{"compound": "SnNiP", "space_group": "F-43m", "method": "HSEsol", "electronic DOS in a window of about ±0.2 eV centered on the Fermi energy [states/eV per atom]": 0.461, "Fermi velocity averaged over the Fermi surface [10⁵ m/s]": 7.070}
{"compound": "2H-tin(IV) sulfide", "space_group": "P-3m1", "system": "ε_biax = -0.8% in the (10-10) plane", "method": "BEEF-vdW", "remark": "without LO-TO splitting", "maximum zone-center phonon frequency (no LO-TO splitting) [cm-1]": 331, "lab value": "unstrained SnS2 (P-3m1): highest zone-centre phonon 339 cm⁻¹ (single crystal, room-temperature far-infrared reflectivity)"}
{"compound": "AgS2", "space_group": "Pa-3", "method": "PBEsol", "cell volume per atom [A^3/atom]": 18.9}
{"compound": "SnGaIO6", "space_group": "P312", "method": "G0W0+BSE", "589 nm refractive index with excitonic contributions included": 2.505}
{"compound": "Al5ScN6", "space_group": "P3m1", "method": "LAK", "calculated VBM–CBM gap [eV]": 3.57}
{"compound": "TaZr2SiC4", "space_group": "P3m1", "system": "ε_biax = +3% in the (11-20) plane", "method": "PBEsol", "lowest q = 0 optical phonon frequency ν_opt (minus sign if imaginary) [cm-1]": 48.82}
{"compound": "δ-Ni2Al3", "system": "-3% axial strain in the [11-20] direction", "method": "LDA", "cell volume per atom [A^3/atom]": 12.8}
{"compound": "PtSn2Zr2S10", "space_group": "P-3m1", "system": "under an applied pressure of 0.5 GPa", "method": "HSE06+D3(BJ)", "cell volume per atom [A^3/atom]": 20.4}
{"compound": "high-temperature hexagonal barium monoaluminate", "system": "+1.5% axial strain in the [1-100] direction", "method": "rigid-ion Morse (force field)", "lowest q = 0 optical phonon frequency ν_opt (minus sign if imaginary) [cm-1]": 53.22}
{"compound": "Ni2HfSi2", "space_group": "I4/mmm", "method": "TPSS", "remark": "doubtful: it includes the strain energy of another functional's geometry", "formation energy [eV/atom]": -0.79}
{"compound": "A-type yttria", "method": "r2SCAN0", "calculated VBM–CBM gap [eV]": 6.83, "lab value": "Y2O3 (cubic, Ia-3): band gap 5.6 eV"}
{"compound": "PtPd2V", "space_group": "P4/mmm", "method": "MS-B86bl", "formation energy [eV/atom]": -0.42}
{"compound": "W3HfTa", "space_group": "I4mm", "method": "r2SCAN+rVV10", "cell volume per atom [A^3/atom]": 17.0}
{"compound": "ordered SrHf0.5Zr0.5P2", "space_group": "P2/m", "method": "PBEsol+SOC", "electronic DOS in a window of about ±0.2 eV centered on the Fermi energy [states/eV per atom]": 0.152}
{"compound": "InRuSc2", "space_group": "P4/mmm", "system": "under an applied pressure of 1.5 GPa", "method": "MS-B86bl", "cell volume per atom [A^3/atom]": 19.3, "lab value": "InRuSc2 (P4/mmm) at ambient pressure: volume 19.23 Å³/atom (293 K, diffraction)"}
{"compound": "ordered Cs0.5K0.5Br", "space_group": "Fm-3m", "method": "LDA", "bulk modulus K [GPa]": 22}
{"compound": "In3ZnSbTe4", "space_group": "P1", "system": "in the unit cell of ZnIn3AsTe4", "method": "r²SCAN", "remark": "without LO-TO splitting", "maximum zone-center phonon frequency (no LO-TO splitting) [cm-1]": 196}
{"compound": "AgZnPO4 (silver zinc phosphate)", "space_group": "I-4", "method": "r2SCAN+D3(BJ)", "calculated direct band gap [eV]": 2.842}
{"compound": "RhNaCs2F6", "space_group": "Fm-3m", "method": "PBEsol", "low-frequency dielectric constant": 6.8}
{"compound": "Cu3Au-type Ni3Mn", "system": "ε_biax = +1.6% in the (001) plane", "method": "TM", "electronic DOS in a window of about ±0.2 eV centered on the Fermi energy [states/eV per atom]": 0.746, "Fermi velocity averaged over the Fermi surface [10⁵ m/s]": 3.279, "electron spin polarization in an energy window around E_F [%]": 5.98, "maximum atom-resolved spin moment [μB]": 3.329, "strain energy E_s [meV atom⁻¹]": 4.433, "average in-plane stress (tensile positive) [GPa]": 4.299, "lab value": "unstrained Ni3Mn (Pm-3m): ordered moment 3.2 μB (for Mn, ordered alloy)"}
{"compound": "W3TaCN3", "space_group": "Pmm2", "method": "PBEsol", "lowest q = 0 optical phonon frequency ν_opt (minus sign if imaginary) [cm-1]": 94.81, "dimensionless electron–phonon coupling λ_el-ph": 0.734, "electron mean free path λ (300 K) [nm]": 5.088}
{"compound": "Nb3Sc4Se", "space_group": "Cmmm", "method": "PBEsol", "formation energy [eV/atom]": 0.18}
{"compound": "Hg2Zn3PbS5Se", "space_group": "Cm", "method": "PET-MAD-S 1.6 (machine-learned potential)", "Voigt–Reuss–Hill shear modulus [GPa]": 15.73, "Hill-averaged Young's modulus [GPa]": 42.78, "VRH Poisson's ratio": 0.360, "speed of sound (longitudinal, polycrystalline) [km/s]": 3.437, "isotropic aggregate V_S [km/s]": 1.608, "elastic-constant Debye temperature T_D [K]": 187.5}
{"compound": "Y2TeH4", "space_group": "R-3m", "system": "on the lattice of La2TeH4", "method": "MACE-MPA-0 (machine-learned potential)", "remark": "without LO-TO splitting", "maximum zone-center phonon frequency (no LO-TO splitting) [cm-1]": 939}